First-principles data

MgGa6Al5 [C2/m] by r²SCAN → volume 16.9 Å^3/atom
KBe3VF9 [P-6c2] by r²SCAN+U → total magnetic moment per atom 0.00 μ_B/atom
RuMnCaSrO6 [P21] by HSE → theoretical bandgap 0.16 eV
Sn2Ir2La [P4/nmm] by r²SCAN → incompressibility 137 GPa
Ti3IrAl2N [Fd-3m] by r²SCAN → titanium 3d occupation number per atom 2.8, centre of gravity of the occupied Ti 3d states with respect to the Fermi energy -2.00 eV, iridium 5d occupation number per atom 8.1, centre of gravity of the occupied Ir 5d states with respect to the Fermi energy -3.49 eV, aluminum 3p occupation number per atom 2.4, centre of gravity of the occupied Al 3p states with respect to the Fermi energy -3.41 eV
Pt2Cu3Ga8 [Cmmm] by r²SCAN → density of states at the Fermi level with spin-orbit coupling 0.30 per eV per atom
Pd3TbBa4O12 [C2/m] by r²SCAN → nearest-neighbour bond length d(Pd–O) 1.95 Å, nearest-neighbour bond length d(Tb–O) 2.20 Å, nearest-neighbour bond length d(Ba–O) 2.79 Å
HfCuNaS3 [P21/m] by r²SCAN → volume 19.9 Å^3/atom
Y2Cu4GaAl3 [P-4m2] by r²SCAN → zz component of the Y electric-field-gradient tensor in its principal axis system 3.04 ×10²¹ V/m², (V_xx − V_yy)/V_zz at the Y site 0.40, zz component of the Ga electric-field-gradient tensor in its principal axis system -1.95 ×10²¹ V/m², (V_xx − V_yy)/V_zz at the Ga site 0.00, magnitude of the Ga quadrupole coupling constant 8.06 MHz, highest Ga NQR frequency 4.03 MHz
Ba3Rh2In [P21/c] by r²SCAN → nearest-neighbour bond length d(Rh–In) 2.67 Å, nearest-neighbour bond length d(Ba–Rh) 2.78 Å
AgPt4Pd [P4/mmm] by r²SCAN → resistivity–mean free path product along the worst axis 12.9 ×10⁻¹⁶ Ω m², spin polarization P of the electric current 4 %
Pu2O3 [P-3m1] by r²SCAN+U → largest sphere-integrated spin magnetic moment 4.33 Bohr magnetons, energy of the most stable non-altermagnetic spin configuration with respect to the most stable altermagnetic one -17 meV per magnetic atom; vs experiment: ordered moment = 0.6 μB (powder, for Pu, neutron diffraction below the Neel temperature of 19 K)